Computed values

Compound  Symmetry  Case  experiment  Method  Volume [Å3/atom]
Co<sub>2</sub>ZrSi<sub>2</sub>  I4/mmm  +2% biaxial strain in the (001) plane  -  SevenNet-l3i5 (machine-learned potential)  13.8
ordered In<sub>0.5</sub>GaAl<sub>0.5</sub>O<sub>3</sub>  R3  -  -  SevenNet-l3i5 (machine-learned potential)  10.4
Sr5Bi3  P63/mcm  +0.75% uniaxial strain along [1-100]  -  PET-OMAD-S (machine-learned potential)  37.3
SbSeS  C2/m  -  -  PET-OMat-S+D3(BJ) (machine-learned potential)  24.2
ordered In<sub>0.25</sub>Ga<sub>0.25</sub>Al<sub>0.5</sub>N  P-42m  -  -  DFT-LDA  11.6
tetragonal ZrO<sub>2</sub>  -  -  volume 11.13 Å³/atom (diffraction)  GGA-PBE  11.5
SrPbTi<sub>2</sub>O<sub>6</sub>  I-42m  +0.5% biaxial strain in the (001) plane  -  GGA-PBEsol  12.0
AgSbSe<sub>2</sub>  P3m1  -  -  GGA-PBEsol  28.8
Fe<sub>3</sub>Co<sub>3</sub>B<sub>4</sub>O<sub>12</sub>  R3  -  -  PBE+U  11.4
GeSi<sub>2</sub>O<sub>6</sub>  C2  +1% biaxial strain in the (001) plane  -  GGA-PBE  13.9
cubic Co<sub>3</sub>O<sub>4</sub>  -  +2.4% biaxial strain in the (111) plane  unstrained Co3O4 (Fd-3m): volume 9.43 Å³/atom (301 K, diffraction)  GGA-PBEsol  9.3
Cu3Au-type HfRh<sub>3</sub>  -  -  volume 14.96 Å³/atom (diffraction)  SCAN  14.7